{"compound": "TaMo3N4", "space_group": "P-6m2", "method": "PBEsol", "bulk modulus B0 [GPa]": 374}
{"compound": "hexagonal CdSe", "system": "at 2 GPa", "method": "PBEsol", "computed lowest direct bandgap [eV]": 0.603, "experimental value": "CdSe (hexagonal, P63mc) at ambient pressure: band gap 1.75 eV"}
{"compound": "cubic VFeSb", "method": "PBEsol", "remark": "without LO-TO splitting", "highest optical phonon frequency at Γ [1/cm]": 283}
{"compound": "fcc Ir", "space_group": "Fm-3m", "system": "uniaxial strain ε = +2.4% along [001]", "method": "PBE", "density of electronic states g(E) within roughly 0.2 eV on either side of the Fermi level [states/eV per atom]": 0.976, "mean Fermi velocity ⟨vF⟩ [10⁵ m/s]": 7.586, "polarization-averaged intraband plasma energy [eV]": 10.33, "free-carrier plasma energy in the ab plane [eV]": 10.29, "intraband plasma frequency ωp (E ∥ c) [eV]": 10.43, "ρ0λ averaged over transport directions [10⁻¹⁶ Ω m²]": 3.751, "experimental value": "Ir (Fm-3m): product of resistivity and mean free path 3.8 10⁻¹⁶ Ω m² (film, 295 K, by Fuchs' model, Fuchs-Sondheimer fit of resistivity against thickness)"}
{"compound": "cubic BAs", "space_group": "F-43m", "system": "uniaxial strain ε = +1.5% along [111]", "method": "PBEsol", "orientationally averaged effective hole mass (harmonic average) [m_e]": 0.231, "G_VRH [GPa]": 126.8, "Hill-averaged Young's modulus [GPa]": 288.9, "strain energy Es [meV per atom]": 3.042, "uniaxial stress σ (positive in tension) [GPa]": 4.810, "experimental value": "unstrained BAs (cubic, F-43m): Young's modulus 388 GPa (single crystal); unstrained BAs (zinc blende, F-43m): shear modulus 128 GPa (single crystal, from measured elastic constants)"}
{"compound": "LaSc3As4", "space_group": "Pm-3m", "method": "optB88-vdW", "formation energy per atom [eV atom⁻¹]": -1.4}
{"compound": "bcc Rb", "system": "at 4.5 GPa", "method": "r2SCAN", "volume [A^3/atom]": 53, "experimental value": "Rb (Im-3m) at ambient pressure: volume 88.37 Å³/atom (77 K, diffraction)"}
{"compound": "rock-salt ZrC", "space_group": "Fm-3m", "system": "at 6 GPa", "method": "PBEsol", "electron-phonon coupling strength λ": 0.163, "electron mean free path λ (300 K) [nm]": 24.83}
{"compound": "WV2Ru", "space_group": "Fm-3m", "method": "PBE", "C44 [GPa]": 100.5, "Poisson's ratio νH in the Hill approximation": 0.299, "polycrystalline longitudinal sound velocity [km/s]": 5.958, "polycrystalline shear wave velocity [km/s]": 3.192, "Debye temperature ΘD from the average sound velocity [K]": 439.1}
{"compound": "rock-salt NbC", "space_group": "Fm-3m", "method": "PBEsol+SOC", "computed band-gap energy [eV]": 0.0, "experimental value": "band gap 0 eV (a metal, no gap)"}
{"compound": "ZnO", "space_group": "F-43m", "system": "+2.4% biaxial strain in the (001) plane, other dimensions held", "method": "PBE", "strain energy Es [meV per atom]": 11.44, "direction-averaged in-plane stress σip (positive for tension) [GPa]": 5.939}
{"compound": "TiMoN2", "space_group": "Imm2", "system": "(001) biaxial strain, ε = -0.8%", "method": "PBEsol", "volume [A^3/atom]": 9}
{"compound": "Hg2SSe", "space_group": "P3m1", "method": "PET-OMAD-S (machine-learned potential)", "formation energy per atom [eV atom⁻¹]": -0.2}
{"compound": "vacancy-ordered double perovskite Cs2HfI6", "method": "HSE06@PBE", "computed lowest direct bandgap [eV]": 3.307}
{"compound": "AuInSn", "space_group": "P4/nmm", "method": "LDA", "density of electronic states g(E) within roughly 0.2 eV on either side of the Fermi level [states/eV per atom]": 0.398}
{"compound": "zinc-blende BP", "system": "at 6 GPa", "method": "LDA", "average electron effective mass [m_e]": 0.31, "experimental value": "BP (zincblende, F-43m) at ambient pressure: electron mass 0.67 m_e (300 K)"}
{"compound": "WMoCSi", "space_group": "P3m1", "method": "PBEsol", "remark": "without LO-TO splitting", "highest optical phonon frequency at Γ [1/cm]": 616}
{"compound": "MgCdS2", "space_group": "P-4m2", "method": "LAK", "computed lowest direct bandgap [eV]": 2.883}
{"compound": "AlIn3P4", "space_group": "P-43m", "method": "PBEsol", "mass per unit volume [g cm⁻³]": 4.279, "average nearest-neighbor distance [Å]": 2.445, "cell length a [Å]": 5.771, "average bond length from In to its 4 closest atoms [Å]": 2.538, "average bond length from Al to its 4 closest atoms [Å]": 2.389}
{"compound": "cristobalite-type BPO4", "system": "(001) biaxial strain, ε = +1%", "method": "TASK", "average electron effective mass [m_e]": 0.61}
{"compound": "InBr", "space_group": "Cmcm", "system": "on the lattice of InI", "method": "HSE06@PBE", "computed band-gap energy [eV]": 1.8, "experimental value": "unstrained InBr (Cmcm): band gap 2.13 eV (single crystal, 2 K, wavelength-modulated absorption)"}
{"compound": "InGaN2", "space_group": "R3m", "system": "+1% uniaxial strain along [0001]", "method": "revPBE", "computed band-gap energy [eV]": 0.2, "experimental value": "In0.5Ga0.5N (alloy, wurtzite, P63mc): band gap 1.75 eV (film, 295 K, optical absorption)"}
{"compound": "B1 HfN", "method": "PET-OMAD-S (machine-learned potential)", "formation energy per atom [eV atom⁻¹]": -1.9, "experimental value": "formation enthalpy -373.6 kJ/mol (298.15 K)"}
{"compound": "rhombohedral GeTe", "method": "HSE06", "computed lowest direct bandgap [eV]": 0.733}